Boltzmann equation in r²SCAN run on zircon-type hafnium(IV) silicate finished: fractional contribution of intermode tunnelling to κ_ph at T = 300 K from the phonon Boltzmann equation in r2SCAN = 1.60 %, r2SCAN Boltzmann-transport lattice thermal conductivity anisotropy (highest/lowest direction) at 300 K = 1.15, r2SCAN BTE phonon thermal conductivity κ_ph in the direction of poorest heat conduction at 300 K = 19.34 W/m·K, r2SCAN average phonon linewidth-to-frequency ratio at 300 K = 1.0 %, mean phonon thermal conductivity at 300 K calculated with the r2SCAN functional = 20.31 W/m·K [measured: thermal conductivity 13.3 W/(m K) (polycrystal, 97.6% dense, 303 K, laser flash and hot disk)]
Boltzmann equation in r²SCAN run on Tb2Ge2O7 (Fd-3m) finished: fractional contribution of intermode tunnelling to κ_ph at T = 300 K from the phonon Boltzmann equation in r2SCAN = 9.83 %, r2SCAN Boltzmann-transport lattice thermal conductivity anisotropy (highest/lowest direction) at 300 K = 1.00, r2SCAN BTE phonon thermal conductivity κ_ph in the direction of poorest heat conduction at 300 K = 5.96 W/m·K, ⟨Γ/ω⟩ (phonon BTE, r2SCAN, 300 K) = 2.46 %, mean phonon thermal conductivity at 300 K calculated with the r2SCAN functional = 5.96 W/m·K
Boltzmann equation in r²SCAN+rVV10 run on monoclinic AgGaTe3Zn (Cm) finished: fractional contribution of intermode tunnelling to κ_ph at T = 300 K from the phonon Boltzmann equation in r2SCAN = 2.16 %, r2SCAN Boltzmann-transport lattice thermal conductivity anisotropy (highest/lowest direction) at 300 K = 1.38, r2SCAN BTE phonon thermal conductivity κ_ph in the direction of poorest heat conduction at 300 K = 2.51 W/m·K, ⟨Γ/ω⟩ (phonon BTE, r2SCAN, 300 K) = 2.18 %, direction-averaged lattice contribution to the thermal conductivity at 300 K from Boltzmann transport theory at the r2SCAN level = 2.91 W/m·K, average κ_lat (r2SCAN+vdW, 300 K, grain size 20 nm) = 1.044 W/m·K
Boltzmann equation in r²SCAN run on Cu2ZnSiSe2S2 (C2) finished: fractional contribution of intermode tunnelling to κ_ph at T = 300 K from the phonon Boltzmann equation in r2SCAN = 1.71 %, r2SCAN Boltzmann-transport lattice thermal conductivity anisotropy (highest/lowest direction) at 300 K = 1.06, r2SCAN BTE phonon thermal conductivity κ_ph in the direction of poorest heat conduction at 300 K = 5.52 W/m·K, ⟨Γ/ω⟩ (phonon BTE, r2SCAN, 300 K) = 2.42 %, direction-averaged lattice contribution to the thermal conductivity at 300 K from Boltzmann transport theory at the r2SCAN level = 5.68 W/m·K
Boltzmann equation in r²SCAN run on triclinic MgMo3S4 (P-1) finished: fractional contribution of intermode tunnelling to κ_ph at T = 300 K from the phonon Boltzmann equation in r2SCAN = 11.92 %, r2SCAN Boltzmann-transport lattice thermal conductivity anisotropy (highest/lowest direction) at 300 K = 1.59, r2SCAN BTE phonon thermal conductivity κ_ph in the direction of poorest heat conduction at 300 K = 1.85 W/m·K, ⟨Γ/ω⟩ (phonon BTE, r2SCAN, 300 K) = 3.62 %, mean phonon thermal conductivity at 300 K calculated with the r2SCAN functional = 2.27 W/m·K
Boltzmann equation in r²SCAN run on rhombohedral AlAsSeZn (R3m) finished: fractional contribution of intermode tunnelling to κ_ph at T = 300 K from the phonon Boltzmann equation in r2SCAN = 0.32 %, r2SCAN Boltzmann-transport lattice thermal conductivity anisotropy (highest/lowest direction) at 300 K = 1.21, r2SCAN BTE phonon thermal conductivity κ_ph in the direction of poorest heat conduction at 300 K = 15.95 W/m·K, ⟨Γ/ω⟩ (phonon BTE, r2SCAN, 300 K) = 0.68 %, direction-averaged lattice contribution to the thermal conductivity at 300 K from Boltzmann transport theory at the r2SCAN level = 18.17 W/m·K, r²SCAN κ_l,avg at T = 300 K and grain size d = 20 nm = 4.38 W/m·K
Boltzmann equation in r²SCAN+rVV10 run on cubic beryllium telluride (BeTe) (F-43m) finished: fractional contribution of intermode tunnelling to κ_ph at T = 300 K from the phonon Boltzmann equation in r2SCAN = 0.26 %, r2SCAN Boltzmann-transport lattice thermal conductivity anisotropy (highest/lowest direction) at 300 K = 1.00, r2SCAN BTE phonon thermal conductivity κ_ph in the direction of poorest heat conduction at 300 K = 83.41 W/m·K, ⟨Γ/ω⟩ (phonon BTE, r2SCAN, 300 K) = 0.20 %, direction-averaged lattice contribution to the thermal conductivity at 300 K from Boltzmann transport theory at the r2SCAN level = 83.41 W/m·K
Boltzmann equation in r²SCAN run on rhombohedral O6RuY3 (R-3) finished: fractional contribution of intermode tunnelling to κ_ph at T = 300 K from the phonon Boltzmann equation in r2SCAN = 6.25 %, ⟨Γ/ω⟩ (phonon BTE, r2SCAN, 300 K) = 1.69 %
Boltzmann equation in r²SCAN run on CuPt-ordered AlAs2Ga finished: fractional contribution of intermode tunnelling to κ_ph at T = 300 K from the phonon Boltzmann equation in r2SCAN = 0.00 %, r2SCAN Boltzmann-transport lattice thermal conductivity anisotropy (highest/lowest direction) at 300 K = 1.18, r2SCAN BTE phonon thermal conductivity κ_ph in the direction of poorest heat conduction at 300 K = 39.22 W/m·K, ⟨Γ/ω⟩ (phonon BTE, r2SCAN, 300 K) = 0.30 %, mean phonon thermal conductivity at 300 K calculated with the r2SCAN functional = 43.91 W/m·K [measured: Al0.5Ga0.5As (alloy, F-43m): thermal conductivity 11 W/(m K) (alloy)]
Boltzmann equation in r²SCAN run on tetragonal Ag2SiTe4Zn (I-4) finished: fractional contribution of intermode tunnelling to κ_ph at T = 300 K from the phonon Boltzmann equation in r2SCAN = 6.85 %, r2SCAN Boltzmann-transport lattice thermal conductivity anisotropy (highest/lowest direction) at 300 K = 1.06, r2SCAN BTE phonon thermal conductivity κ_ph in the direction of poorest heat conduction at 300 K = 1.21 W/m·K, ⟨Γ/ω⟩ (phonon BTE, r2SCAN, 300 K) = 3.76 %, direction-averaged lattice contribution to the thermal conductivity at 300 K from Boltzmann transport theory at the r2SCAN level = 1.26 W/m·K
Boltzmann equation in r²SCAN run on ZnInPS (R3m) finished: fractional contribution of intermode tunnelling to κ_ph at T = 300 K from the phonon Boltzmann equation in r2SCAN = 0.54 %, r2SCAN Boltzmann-transport lattice thermal conductivity anisotropy (highest/lowest direction) at 300 K = 1.22, r2SCAN BTE phonon thermal conductivity κ_ph in the direction of poorest heat conduction at 300 K = 12.41 W/m·K, ⟨Γ/ω⟩ (phonon BTE, r2SCAN, 300 K) = 2.01 %, mean phonon thermal conductivity at 300 K calculated with the r2SCAN functional = 13.3 W/m·K
Boltzmann equation in r²SCAN run on rhombohedral lithium metaantimonate (LiSbO3) (R3c) finished: fractional contribution of intermode tunnelling to κ_ph at T = 300 K from the phonon Boltzmann equation in r2SCAN = 2.00 %, r2SCAN Boltzmann-transport lattice thermal conductivity anisotropy (highest/lowest direction) at 300 K = 1.44, lattice thermal conductivity along the least conductive direction at 300 K (r2SCAN) = 15.62 W/m·K, ⟨Γ/ω⟩ (phonon BTE, r2SCAN, 300 K) = 1.20 %, direction-averaged lattice contribution to the thermal conductivity at 300 K from Boltzmann transport theory at the r2SCAN level = 17.90 W/m·K
Boltzmann equation in r²SCAN+rVV10 run on tetragonal AZTS (Ag2ZnSnS4) (I-42m) finished: fractional contribution of intermode tunnelling to κ_ph at T = 300 K from the phonon Boltzmann equation in r2SCAN = 11.91 %, r2SCAN Boltzmann-transport lattice thermal conductivity anisotropy (highest/lowest direction) at 300 K = 2.12, r2SCAN BTE phonon thermal conductivity κ_ph in the direction of poorest heat conduction at 300 K = 0.66 W/m·K, ⟨Γ/ω⟩ (phonon BTE, r2SCAN, 300 K) = 4.72 %, mean phonon thermal conductivity κ_ph at 300 K calculated using r2SCAN with van der Waals corrections = 1.16 W/m·K
Boltzmann equation in r²SCAN+rVV10 run on monoclinic CaSc2Te4 (P2/m) finished: fractional contribution of intermode tunnelling to κ_ph at T = 300 K from the phonon Boltzmann equation in r2SCAN = 3.06 %, r2SCAN Boltzmann-transport lattice thermal conductivity anisotropy (highest/lowest direction) at 300 K = 2.09, r2SCAN BTE phonon thermal conductivity κ_ph in the direction of poorest heat conduction at 300 K = 2.77 W/m·K, ⟨Γ/ω⟩ (phonon BTE, r2SCAN, 300 K) = 1.61 %, mean phonon thermal conductivity κ_ph at 300 K calculated using r2SCAN with van der Waals corrections = 4.46 W/m·K
Boltzmann equation in r²SCAN+rVV10 run on Ag2HgSnTe4 (I-42m) finished: fractional contribution of intermode tunnelling to κ_ph at T = 300 K from the phonon Boltzmann equation in r2SCAN = 11.63 %, ⟨Γ/ω⟩ (phonon BTE, r2SCAN, 300 K) = 6.27 %
Boltzmann equation in r²SCAN+rVV10 run on Ga2Te2S (Cc) finished: fractional contribution of intermode tunnelling to κ_ph at T = 300 K from the phonon Boltzmann equation in r2SCAN = 1.27 %, r2SCAN Boltzmann-transport lattice thermal conductivity anisotropy (highest/lowest direction) at 300 K = 1.57, r2SCAN BTE phonon thermal conductivity κ_ph in the direction of poorest heat conduction at 300 K = 3.78 W/m·K, ⟨Γ/ω⟩ (phonon BTE, r2SCAN, 300 K) = 1.03 %, direction-averaged lattice contribution to the thermal conductivity at 300 K from Boltzmann transport theory at the r2SCAN level = 4.74 W/m·K
Boltzmann equation in r²SCAN+rVV10 run on tetragonal BeCu2GeTe4 (I-4) finished: fractional contribution of intermode tunnelling to κ_ph at T = 300 K from the phonon Boltzmann equation in r2SCAN = 0.46 %, r2SCAN Boltzmann-transport lattice thermal conductivity anisotropy (highest/lowest direction) at 300 K = 1.08, r2SCAN BTE phonon thermal conductivity κ_ph in the direction of poorest heat conduction at 300 K = 11.99 W/m·K, ⟨Γ/ω⟩ (phonon BTE, r2SCAN, 300 K) = 0.93 %, mean phonon thermal conductivity κ_ph at 300 K calculated using r2SCAN with van der Waals corrections = 12.66 W/m·K
Boltzmann equation in r²SCAN run on Mg8ZnN6 (P63/mcm) finished: fractional contribution of intermode tunnelling to κ_ph at T = 300 K from the phonon Boltzmann equation in r2SCAN = 10.57 %, r2SCAN anisotropy ratio (max/min) of the lattice thermal conductivity κ_L at 300 K = 1.42, lattice thermal conductivity along the least conductive direction at 300 K (r2SCAN) = 6.09 W/m·K, r2SCAN average phonon linewidth-to-frequency ratio at 300 K = 2.5 %, direction-averaged lattice contribution to the thermal conductivity at 300 K from Boltzmann transport theory at the r2SCAN level = 6.95 W/m·K
Boltzmann equation in r²SCAN+rVV10 run on MgCd2ZnSe4 (I-4) finished: fractional contribution of intermode tunnelling to κ_ph at T = 300 K from the phonon Boltzmann equation in r2SCAN = 2.00 %, r2SCAN Boltzmann-transport lattice thermal conductivity anisotropy (highest/lowest direction) at 300 K = 1.09, r2SCAN BTE phonon thermal conductivity κ_ph in the direction of poorest heat conduction at 300 K = 4.80 W/m·K, ⟨Γ/ω⟩ (phonon BTE, r2SCAN, 300 K) = 1.50 %, direction-averaged lattice contribution to the thermal conductivity at 300 K from Boltzmann transport theory at the r2SCAN level = 5.07 W/m·K
Boltzmann equation in r²SCAN+D4 run on monoclinic GeSSe (P21/c) finished: fractional contribution of intermode tunnelling to κ_ph at T = 300 K from the phonon Boltzmann equation in r2SCAN = 3.00 %, direction-averaged lattice contribution to the thermal conductivity at 300 K from Boltzmann transport theory at the r2SCAN level = 2.37 W/m·K, mean relative phonon linewidth at 300 K (dispersion-corrected r2SCAN) = 1.1 %, r2SCAN BTE phonon thermal conductivity κ_ph in the direction of poorest heat conduction at 300 K = 0.93 W/m·K, r2SCAN+rVV10 anisotropy ratio (max/min) of the lattice thermal conductivity at 300 K = 4.23
Boltzmann equation in r²SCAN+rVV10 run on beta-hafnium molybdate finished: fractional contribution of intermode tunnelling to κ_ph at T = 300 K from the phonon Boltzmann equation in r2SCAN = 15.93 %, r2SCAN Boltzmann-transport lattice thermal conductivity anisotropy (highest/lowest direction) at 300 K = 1.56, r2SCAN BTE phonon thermal conductivity κ_ph in the direction of poorest heat conduction at 300 K = 2.02 W/m·K, ⟨Γ/ω⟩ (phonon BTE, r2SCAN, 300 K) = 2.51 %, mean phonon thermal conductivity κ_ph at 300 K calculated using r2SCAN with van der Waals corrections = 2.55 W/m·K
Boltzmann equation in r²SCAN run on monoclinic AgCdTe3Tl (Cm) finished: fractional contribution of intermode tunnelling to κ_ph at T = 300 K from the phonon Boltzmann equation in r2SCAN = 4.00 %, ⟨Γ/ω⟩ (phonon BTE, r2SCAN, 300 K) = 4.30 %
Boltzmann equation in r²SCAN+rVV10 run on tetragonal Cd2HgMgTe4 (I-42m) finished: fractional contribution of intermode tunnelling to κ_ph at T = 300 K from the phonon Boltzmann equation in r2SCAN = 6.16 %, r2SCAN Boltzmann-transport lattice thermal conductivity anisotropy (highest/lowest direction) at 300 K = 1.05, r2SCAN BTE phonon thermal conductivity κ_ph in the direction of poorest heat conduction at 300 K = 1.26 W/m·K, ⟨Γ/ω⟩ (phonon BTE, r2SCAN, 300 K) = 3.32 %, direction-averaged lattice contribution to the thermal conductivity at 300 K from Boltzmann transport theory at the r2SCAN level = 1.30 W/m·K
Boltzmann equation in r²SCAN+rVV10 run on cubic Cd3HgS4 (P-43m) finished: fractional contribution of intermode tunnelling to κ_ph at T = 300 K from the phonon Boltzmann equation in r2SCAN = 5.93 %, r2SCAN Boltzmann-transport lattice thermal conductivity anisotropy (highest/lowest direction) at 300 K = 1.00, r2SCAN BTE phonon thermal conductivity κ_ph in the direction of poorest heat conduction at 300 K = 2.01 W/m·K, ⟨Γ/ω⟩ (phonon BTE, r2SCAN, 300 K) = 2.54 %, mean phonon thermal conductivity κ_ph at 300 K calculated using r2SCAN with van der Waals corrections = 2.01 W/m·K
Boltzmann equation in r²SCAN run on gahnite (zinc aluminate) finished: fractional contribution of intermode tunnelling to κ_ph at T = 300 K from the phonon Boltzmann equation in r2SCAN = 3.32 %, r2SCAN Boltzmann-transport lattice thermal conductivity anisotropy (highest/lowest direction) at 300 K = 1.00, r2SCAN BTE phonon thermal conductivity κ_ph in the direction of poorest heat conduction at 300 K = 29.18 W/m·K, ⟨Γ/ω⟩ (phonon BTE, r2SCAN, 300 K) = 0.80 %, direction-averaged lattice contribution to the thermal conductivity at 300 K from Boltzmann transport theory at the r2SCAN level = 29.18 W/m·K [measured: thermal conductivity 27.3 W/(m K) (ceramic, 97.0% dense, xenon flash)]
Boltzmann equation in r²SCAN run on trigonal IO6ScSr (P-31c) finished: fractional contribution of intermode tunnelling to κ_ph at T = 300 K from the phonon Boltzmann equation in r2SCAN = 3.91 %, r2SCAN Boltzmann-transport lattice thermal conductivity anisotropy (highest/lowest direction) at 300 K = 1.65, r2SCAN BTE phonon thermal conductivity κ_ph in the direction of poorest heat conduction at 300 K = 3.79 W/m·K, ⟨Γ/ω⟩ (phonon BTE, r2SCAN, 300 K) = 1.36 %, mean phonon thermal conductivity at 300 K calculated with the r2SCAN functional = 5.43 W/m·K
Boltzmann equation in r²SCAN+rVV10 run on AgMg2InTe4 (I-42m) finished: fractional contribution of intermode tunnelling to κ_ph at T = 300 K from the phonon Boltzmann equation in r2SCAN = 2.87 %, r2SCAN Boltzmann-transport lattice thermal conductivity anisotropy (highest/lowest direction) at 300 K = 1.07, r2SCAN BTE phonon thermal conductivity κ_ph in the direction of poorest heat conduction at 300 K = 2.37 W/m·K, ⟨Γ/ω⟩ (phonon BTE, r2SCAN, 300 K) = 1.68 %, direction-averaged lattice contribution to the thermal conductivity at 300 K from Boltzmann transport theory at the r2SCAN level = 2.47 W/m·K
Boltzmann equation in r²SCAN+rVV10 run on rhombohedral AsCdInS (R3m) finished: fractional contribution of intermode tunnelling to κ_ph at T = 300 K from the phonon Boltzmann equation in r2SCAN = 1.00 %, r2SCAN Boltzmann-transport lattice thermal conductivity anisotropy (highest/lowest direction) at 300 K = 1.00, r2SCAN BTE phonon thermal conductivity κ_ph in the direction of poorest heat conduction at 300 K = 12.68 W/m·K, ⟨Γ/ω⟩ (phonon BTE, r2SCAN, 300 K) = 1.10 %, mean phonon thermal conductivity κ_ph at 300 K calculated using r2SCAN with van der Waals corrections = 12.7 W/m·K
Boltzmann equation in r²SCAN run on tetragonal Hg2Mg3Se5 (I-4m2) finished: fractional contribution of intermode tunnelling to κ_ph at T = 300 K from the phonon Boltzmann equation in r2SCAN = 12.10 %, r2SCAN Boltzmann-transport lattice thermal conductivity anisotropy (highest/lowest direction) at 300 K = 4.10, lattice thermal conductivity along the least conductive direction at 300 K (r2SCAN) = 0.339 W/m·K, ⟨Γ/ω⟩ (phonon BTE, r2SCAN, 300 K) = 6.46 %, direction-averaged lattice contribution to the thermal conductivity at 300 K from Boltzmann transport theory at the r2SCAN level = 1.04 W/m·K
Boltzmann equation in r²SCAN run on tetragonal Al2MoO6 (P42/mnm) finished: fractional contribution of intermode tunnelling to κ_ph at T = 300 K from the phonon Boltzmann equation in r2SCAN = 6.87 %, r2SCAN Boltzmann-transport lattice thermal conductivity anisotropy (highest/lowest direction) at 300 K = 1.23, lattice thermal conductivity along the least conductive direction at 300 K (r2SCAN) = 9.72 W/m·K, ⟨Γ/ω⟩ (phonon BTE, r2SCAN, 300 K) = 2.13 %, direction-averaged lattice contribution to the thermal conductivity at 300 K from Boltzmann transport theory at the r2SCAN level = 11.22 W/m·K
Boltzmann equation in r²SCAN+rVV10 run on tetragonal Al2GeS (I-42d) finished: fractional contribution of intermode tunnelling to κ_ph at T = 300 K from the phonon Boltzmann equation in r2SCAN = 1.00 %, r2SCAN Boltzmann-transport lattice thermal conductivity anisotropy (highest/lowest direction) at 300 K = 1.03, r2SCAN BTE phonon thermal conductivity κ_ph in the direction of poorest heat conduction at 300 K = 17.51 W/m·K, ⟨Γ/ω⟩ (phonon BTE, r2SCAN, 300 K) = 0.70 %, direction-averaged lattice contribution to the thermal conductivity at 300 K from Boltzmann transport theory at the r2SCAN level = 17.67 W/m·K
Boltzmann equation in r²SCAN run on monoclinic Se7Sn5 (C2/m) finished: fractional contribution of intermode tunnelling to κ_ph at T = 300 K from the phonon Boltzmann equation in r2SCAN = 17.88 %, ⟨Γ/ω⟩ (phonon BTE, r2SCAN, 300 K) = 4.25 %